Simulation summary

hexagonal Al2 Zr1 (P6/mmm, No. 191)
functional: DFT-LDA
average volume per atom: 17.3 Å³/atom

GeTe2 (I4/mcm)
functional: PET-MAD-S 1.6 (machine-learned potential)
average volume per atom: 28.2 Å³/atom

monoclinic Al2 As2 In4 N1 Sb3 (Pm, No. 6)
functional: r²SCAN
average volume per atom: 27.0 Å³/atom

orthorhombic Ba1 S3 Sr2 (Immm, No. 71)
functional: r²SCAN
average volume per atom: 31.1 Å³/atom

monoclinic Bi1 Sb3 Te6 (Cm, No. 8)
functional: vdW-DF2
average volume per atom: 39.4 Å³/atom

cubic ordered ZnSe0.25S0.75 (P-43m, No. 215)
functional: PET-MAD-S 1.6 (machine-learned potential)
average volume per atom: 20.4 Å³/atom

tetragonal I3 Pb1 Rb1 (I4/mcm, No. 140)
functional: GGA-PBEsol
average volume per atom: 45.9 Å³/atom

monoclinic Cd1 O1 S1 Zn1 (Cc, No. 9)
functional: GGA-PBEsol
average volume per atom: 17.2 Å³/atom

NaLaAuP (F-43m)
functional: WC
average volume per atom: 22.5 Å³/atom

Al4PAs2Sb (I-42m), +1% uniaxial strain along [100]
functional: GFN1-xTB (tight binding)
average volume per atom: 22.3 Å³/atom

rhombohedral F2 H1 Li1 (R-3m, No. 166)
functional: r²SCAN
average volume per atom: 8.3 Å³/atom

Rb2NaCaF6 (Fm-3m)
functional: r²SCAN
average volume per atom: 17.3 Å³/atom

tetragonal Cl6 In1 Se1 Tl1 (I-4, No. 82), ε_[001] = -2.4%, uniaxial
functional: MACE-MPA-0 (machine-learned potential)
remark: doubtful: the cell's symmetry or starting geometry may have kept it from a lower structure
average volume per atom: 29.4 Å³/atom

rhombohedral Cs1 F6 Os1 (R-3m, No. 166)
functional: GGA-PBEsol
average volume per atom: 18.8 Å³/atom

trigonal F6 Sr1 V1 Zn1 (P312, No. 149)
functional: r²SCAN
average volume per atom: 14.5 Å³/atom

rhombohedral As3 Ga7 N2 P2 (R3m, No. 160), +0.75% biaxial strain parallel to (0001)
functional: GFN1-xTB (tight binding)
average volume per atom: 20.6 Å³/atom

CoAlSi (P21/m), at 9 GPa
functional: HSE03
average volume per atom: 12.6 Å³/atom

tetragonal Bi1 La2 Sb1 (P4/mmm, No. 123)
functional: PET-OMat-S (machine-learned potential)
average volume per atom: 36.0 Å³/atom

cubic Ag7 Al1 (Fm-3m, No. 225)
functional: AM05
average volume per atom: 16.4 Å³/atom

monoclinic Nb2 Pt1 Ta2 (Cm, No. 8)
functional: HSE12s
average volume per atom: 17.3 Å³/atom

hexagonal Br1 F2 Rb1 (P6_3/mmc, No. 194), +1% biaxial strain parallel to (0001)
functional: GGA-PBEsol
average volume per atom: 27.1 Å³/atom

tetragonal Ca1 F4 Zn1 (I4_1/a, No. 88)
functional: WC
average volume per atom: 12.2 Å³/atom
observed: volume = 13.00 Å³/atom (diffraction)

monoclinic Ba2 Si1 Te4 (P2_1/m, No. 11)
functional: GGA-PBEsol
average volume per atom: 35.9 Å³/atom

monoclinic As1 Ga3 N1 Sb1 (Cc, No. 9)
functional: r²SCAN
average volume per atom: 20.0 Å³/atom

Cu2In (Cmcm)
functional: MACE-MPA-0 (machine-learned potential)
average volume per atom: 15.5 Å³/atom

tetragonal Sb1 Sn7 (I-42m, No. 121)
functional: SCAN+rVV10
average volume per atom: 27.4 Å³/atom

ZnSe (Fm-3m)
functional: WC
average volume per atom: 18.9 Å³/atom
observed: ZnSe (F-43m): volume = 22.76 Å³/atom (diffraction)

trigonal As1 Ga3 P2 (P3m1, No. 156)
functional: GGA-PBEsol
average volume per atom: 20.9 Å³/atom

tetragonal Lu2 O1 Y2 (P4/mmm, No. 123)
functional: r²SCAN
average volume per atom: 23.4 Å³/atom

TaSn2 (I4/mcm)
functional: TPSS
average volume per atom: 22.2 Å³/atom
observed: TaSn2 (Fddd): volume = 22.04 Å³/atom (diffraction)

orthorhombic tridymite (SiO2) (C222_1, No. 20)
functional: GGA-PBEsol
average volume per atom: 15.3 Å³/atom
observed: volume = 15.08 Å³/atom (diffraction)

cubic Bi1 Cs1 K1 Rb1 (F-43m, No. 216)
functional: r2SCAN+D3(BJ)
average volume per atom: 43.1 Å³/atom